Calculated properties

MgGeN2 in P-6m2; SevenNet-l3i5 (machine-learned potential) (remark: doubtful: it includes the strain energy of another functional's geometry); formation enthalpy: 0.45 eV atom⁻¹
MgTi₂O₅ in Cmc2₁, No. 36; WC (remark: doubtful: it includes the strain energy of another functional's geometry); formation enthalpy: -3.06 eV atom⁻¹ [measured: MgTi2O5 (Cmcm): formation enthalpy = -2509 kJ/mol (298 K, NIST-JANAF thermochemical tables)]
In₃GaSb₄ in P4̄3m, No. 215; DFT-PBE; formation enthalpy: -0.12 eV atom⁻¹
CuAu-ordered InGaSb₂; DFT-PBE; formation enthalpy: -0.15 eV atom⁻¹
Pb₂ZrSnO₆ in P4mm, No. 99; DFT (LDA) (remark: doubtful: it includes the strain energy of another functional's geometry); formation enthalpy: -2.13 eV atom⁻¹
Pb₆C₅Ge in R3, No. 146; PET-MAD-S 1.6 (machine-learned potential); formation enthalpy: 1.30 eV atom⁻¹
KAgH2O2 in Amm2; DFT-PBE; formation enthalpy: -0.82 eV atom⁻¹
NbAl in R-3m; PET-MAD-S 1.6 (machine-learned potential); formation enthalpy: -0.19 eV atom⁻¹
SnCN₂H₅Cl₃ in Amm2, No. 38; DFT-PBEsol; formation enthalpy: -0.60 eV atom⁻¹
NiAgCu₂ in P2, No. 3; DFT (LDA); formation enthalpy: 0.14 eV atom⁻¹
LiMgH2 in P4/mmm; WC (remark: doubtful: it includes the strain energy of another functional's geometry); formation enthalpy: -0.04 eV atom⁻¹
MgMnF₄ in Cmmm, No. 65; DFT-PBE; formation enthalpy: -2.89 eV atom⁻¹
InAlO₃ in C2/m, No. 12; DFT-PBEsol (remark: doubtful: it includes the strain energy of another functional's geometry); formation enthalpy: -2.28 eV atom⁻¹
MgCd₂HgTe₄ in Pm, No. 6; rSCAN (remark: doubtful: it includes the strain energy of another functional's geometry); formation enthalpy: -0.58 eV atom⁻¹
Si2CGe in Cm; DFT-r2SCAN; formation enthalpy: 0.17 eV atom⁻¹
Ge₂SiN₄ in Cc, No. 9; DFT-PBEsol (remark: doubtful); formation enthalpy: -0.44 eV atom⁻¹
CrN in P6̄m2, No. 187; MS2; formation enthalpy: -0.41 eV atom⁻¹ [measured: CrN (Fm-3m): formation enthalpy = -117.2 kJ/mol (298 K)]
CaSn₂CdO₄ in Pm, No. 6; MACE-MPA-0 (machine-learned potential); formation enthalpy: -1.69 eV atom⁻¹
GeHf₂N₄ in P2₁/m, No. 11; DFT (LDA); formation enthalpy: -1.23 eV atom⁻¹
HfZrGe2O8 in Cm; DFT-PBE; formation enthalpy: -2.46 eV atom⁻¹
TaTi₃Si₃Ge in Pm, No. 6; DFT-PBEsol; formation enthalpy: -0.72 eV atom⁻¹
Ga₄TeSe₃ in P3̄m1, No. 164, P3̄m1 chemical order, 17% hetero-pairs; PBE+D3(BJ); formation enthalpy: -0.48 eV atom⁻¹
GeSb₂O₆ in P3̄1m, No. 162; DFT (LDA) (remark: doubtful: it includes the strain energy of another functional's geometry); formation enthalpy: -1.59 eV atom⁻¹
Pb₃HgS₄ in P3m1, No. 156; DFT-r2SCAN; formation enthalpy: -0.39 eV atom⁻¹
Hf4S3Se3Te2 in Pm; PBE+D3(BJ); formation enthalpy: -1.32 eV atom⁻¹
ZrSi₂C₃ in P3m1, No. 156; DFT-r2SCAN; formation enthalpy: -0.15 eV atom⁻¹
GaBP₂ in R3m, No. 160; PET-OMat-S (machine-learned potential); formation enthalpy: -0.15 eV atom⁻¹
CsPbF₂I in Pmmm, No. 47; DFT-PBE; formation enthalpy: -2.04 eV atom⁻¹
TiVCN in R3m, No. 160; r²SCAN+rVV10 (remark: doubtful: it includes the strain energy of another functional's geometry); formation enthalpy: -1.25 eV atom⁻¹
Hf₂ZrSiO₈ in Pm, No. 6; DFT-PBEsol; formation enthalpy: -3.25 eV atom⁻¹
WMoS₂Se₂, free-standing 2D crystal; MS2 (remark: doubtful: it includes the strain energy of another functional's geometry); formation enthalpy: -0.75 eV atom⁻¹
LuFeBC in P4mm; DFT (LDA) (remark: doubtful: it includes the strain energy of another functional's geometry); formation enthalpy: -0.27 eV atom⁻¹